DFT (PBEsol) gives the (11$\bar{2}$0) surface of ordered Mg$_{0.5}$Zn$_{0.5}$O [P3m1, trigonal] (8.2 Å film) an electron affinity (EA) of 3.6 eV. r2SCAN meta-GGA predicts that the (11$\bar{2}$0) surface of Ca$_{3}$S$_{2}$Se [P$\bar{6}$m2, hexagonal] (4.0 Å film) has a VBM depth below vacuum of 5.5 eV. r2SCAN meta-GGA gives Sr2HfRuO6 [I4/m] a near-Fermi-level density of states (DOS, window half-width ≈ 0.4 eV) of 0.239 states/eV per atom, a spin polarization near the Fermi level of -99.32 % and a highest spin magnetic moment among all atomic sites of 1.122 μB. r2SCAN meta-GGA gives the (1 0 0) surface of ReGe$_{2}$ [C2/m, monoclinic] (8.0 Å film) a surface energy of 1.7 J m⁻². DFT-LDA gives the (0 1 0) surface of GeSi$_{2}$N$_{4}$ [P2$_{1}$/m, monoclinic] (6.0 Å film) (remark: doubtful: it includes the strain energy of another functional's geometry) a surface energy of 2.7 J m⁻². DFT (PBE) predicts that neutral Pt$_{i}$ in PtCuAl$_{3}$ [P3m1, trigonal] (30-atom cell, from the pure elements) has a formation energy of -1.4 eV. rVV10 predicts that orthorhombic PdSe$_{2}$ has a near-Fermi-level density of states (DOS, window half-width ≈ 0.4 eV) of 0.589 states/eV per atom. DFT (PBEsol) predicts that neutral Ni$_{Al}$ (next to 6 Al, 2 Rh and 6 Ru) in Ru$_{2}$RhNiAl$_{4}$ [Pmm2, orthorhombic] (32-atom cell, from the pure elements) has a formation energy of 2.1 eV. As measured, Cs2AgInCl6 (Fm-3m) has a volume of 28.68 Å³/atom (213 K, diffraction). DFT-LDA predicts that caesium silver indium chloride double perovskite [Fm-3m] has a cell volume per atom of 27 Å³ per atom. DFT (PBEsol) predicts that neutral Cl$_{i}$ in ordered Ba$_{0.5}$Sr$_{0.5}$Cl$_{2}$ [P4/mmm, tetragonal] (24-atom cell) has a calculated largest energy gap near the Fermi level of 4.770 eV and a calculated gap between the highest occupied and lowest unoccupied levels of 0.021 eV. WC gives the (1 1 0) surface of zinc-blende BeS (20.7 Å film) (remark: doubtful: it includes the strain energy of another functional's geometry) a surface energy of 0.9 J m⁻². r2SCAN meta-GGA gives SrSnS$_{3}$ [Pnma, orthorhombic] a cell length a of 8.339 angstrom, a lattice constant b of 3.888 angstrom and a cell parameter along the c axis of 14.18 angstrom. r2SCAN meta-GGA gives L12 TaIr$_{3}$ a near-Fermi-level density of states (DOS, window half-width ≈ 0.2 eV) of 0.321 states/eV per atom and a ⟨v$_{F}$⟩ of 6.429 10⁵ m/s. DFT (PBEsol) predicts that Ta$_{2}$TiVO$_{8}$ [Cm, monoclinic] has a formation energy from the elements of -2.9 eV/atom. PET-MAD-S 1.6 (machine-learned potential) predicts that TaW$_{3}$Mo$_{2}$ [Cm, monoclinic] has a modulus of rigidity (Hill average) of 104.7 GPa, a Hill-averaged Young's modulus of 268.5 GPa and a Voigt-Reuss-Hill Poisson ratio ν$_{VRH}$ of 0.282. DFT (PBEsol) predicts that the (1 1 0) surface of ordered Zr$_{0.5}$Ti$_{0.5}$N [P4/mmm, tetragonal] (8.9 Å film) has a surface energy of 1.6 J m⁻². CHGNet 0.3.0 (machine-learned potential) predicts that ordered Ba$_{0.5}$Sr$_{0.5}$TiO$_{3}$ [I4mm, tetragonal] (remark: doubtful: the cell and its end members may not have kept one structure) has an enthalpy of mixing ΔH$_{mix}$ from the P4mm end members BaTiO$_{3}$ and SrTiO$_{3}$ of 3.069 meV atom⁻¹. PBE+D3(BJ) gives a 2D slab of MoReS$_{4}$ [Cm, monoclinic] (1 layer) an electron work function of 4.5 eV. In the lab, Ni (A1 (fcc), Fm-3m) shows a work function of 5.01 eV (photoelectric emission). DFT (PBEsol) gives the (10$\bar{1}$0) surface of hexagonal close-packed Ni (8.5 Å film) an electron work function of 5.1 eV. DFT (PBEsol) predicts that Mg$_{6}$SiGe$_{2}$ [Immm, orthorhombic] has a cell length a of 4.491 angstrom, a lattice constant b of 6.345 angstrom, a cell parameter along the c axis of 13.46 angstrom, a density of 2.763 g/cm³, an average nearest-neighbor distance ⟨d$_{NN}$⟩ of 2.743 angstrom and a mean nearest-neighbour (NN) distance of germanium for a coordination number of 8 of 2.752 angstrom. DFT (PBEsol) gives neutral V$_{Cu}$ in NbRuCuAl [Pmmm, orthorhombic] (32-atom cell) a near-Fermi-level density of states (DOS, window half-width ≈ 0.4 eV) of 0.570 states/eV per atom. r2SCAN meta-GGA gives neutral H$_{i}$ in 2H graphite (C) (36-atom cell) a net spin magnetic moment per cell of 1 μB and a highest spin magnetic moment among all atomic sites of 0.096 μB. HSE06+D3(BJ) predicts that the (1 0 0) surface of Rb$_{2}$SnO$_{2}$ [P2$_{1}$2$_{1}$2$_{1}$, orthorhombic] (11.8 Å film) has a VBM depth below vacuum of 3.4 eV. In the lab, ZnS (P63mc) shows a volume of 19.81 Å³/atom (diffraction). PET-MAD-S 1.6 (machine-learned potential) gives wurtzite ZnS a cell volume per atom of 20 Å³ per atom. r2SCAN meta-GGA predicts that P substituting for Ge (site 1 of 2) in 4H-Ge [P63/mmc] (1 in 32) (remark: doubtful: it includes the strain energy of another functional's geometry) has a substitutional energy of 0.5 eV. When HfO2 (P21/c) is measured, the band gap is 5.7 eV (monoclinic). DFT (PBE) gives m-HfO$_{2}$ a calculated bandgap of 4.1 eV. r2SCAN meta-GGA gives ordered CaSi$_{0.25}$Ge$_{1.75}$ [R3m, rhombohedral] a density of 4.065 g/cm³, an average nearest-neighbor distance ⟨d$_{NN}$⟩ of 2.702 angstrom, a cell length a of 7.912 angstrom, a cell parameter along the c axis of 15.75 angstrom, a mean nearest-neighbour (NN) distance of silicon for a coordination number of 3 of 2.485 angstrom and a mean nearest-neighbour (NN) distance of germanium for a coordination number of 3 of 2.532 angstrom. DFT (PBEsol) gives neutral V$_{Ga}$ in ordered Ga$_{0.25}$Al$_{0.75}$N [Cm, monoclinic] (under -2.25% of biaxial strain in the (001) plane ({10-11} on the underlying hexagonal axes), 32-atom cell, from the pure elements) a formation energy of 7.6 eV. DFT (PBE) predicts that the (11$\bar{2}$0) surface of YLuO$_{3}$ [P3m1, trigonal] (5.5 Å film) has an electron affinity (EA) of 1.8 eV. DFT-LDA predicts that PdS2 [Pbca] (remark: doubtful) has a near-Fermi-level density of states (DOS, window half-width ≈ 0.4 eV) of 0.204 states/eV per atom. SevenNet-0 (machine-learned potential) predicts that neutral O$_{i}$ in Hf$_{3}$CN$_{2}$ [I4/mmm, tetragonal] (30-atom cell, from the pure elements) has a formation energy of -0.5 eV. DFT-LDA predicts that the (110) surface of Fe2CoNi [P4/mmm] (8.2 Å film) has a magnetic moment of 2.0 μB per atom.